DFT results

InTe (space group Fm-3m)
functional: r²SCAN
a-axis length: 6.229 Å
crystallographic density Dx: 6.663 g/cm3
nearest-neighbor distance averaged over all atoms: 3.114 Å
minimum first-shell distance around In: 3.114 Å
longest In–neighbour distance in the first coordination sphere: 3.114 Å
observed: a = 6.18 Å (cubic rocksalt, 300 K, powder X-ray diffraction); InTe (tetragonal, I4/mcm): density = 6.29 g/cm³

MoPt₃ (space group No. 59)
functional: SevenNet-0 (machine-learned potential)
remark: without LO-TO splitting
highest-frequency Γ mode without LO–TO splitting: 147 1/cm

CaMg₂Bi₂ (space group No. 164)
functional: r2SCAN-L
cell volume per atom: 29.8 Å3/atom
observed: volume = 29.76 Å³/atom (diffraction)

YCdCu (space group No. 107), lattice parameters set to YAgCu values
functional: r2SCAN+SOC
DOS near EF (about ±0.2 eV): 0.511 states/eV per atom
⟨vF⟩: 4.430 10⁵ m/s

Zr₂HfN (space group No. 71)
functional: HISS
DOS near EF (about ±0.2 eV): 0.351 states/eV per atom
⟨vF⟩: 5.001 10⁵ m/s

HfMoGaC (space group No. 164)
functional: GGA-PBEsol
second-order elastic constant C33: 288.7 GPa
second-order elastic constant C44: 138.9 GPa
Poisson's ratio from the Hill-averaged bulk and shear moduli: 0.230
longitudinal wave velocity of the polycrystalline aggregate: 5.690 km s⁻¹
shear sound speed (polycrystalline): 3.368 km s⁻¹
elastic-constant Debye temperature TD: 456.9 K

Mg₃Pd₄Al₂ (space group No. 164)
functional: r²SCAN
phonon-limited basal-plane resistivity at 300 K: 7.167 μΩ cm
c-axis ρe-ph at 300 K: 11.87 μΩ cm
electron-phonon coupling parameter: 0.342
electronic MFP λe (T = 300 K): 13.78 nm

HgB₂C₈N₈ (space group No. 164), under biaxial strain of -1.5% in the (0001) plane
functional: LDA
computed minimum direct band gap: 4.552 eV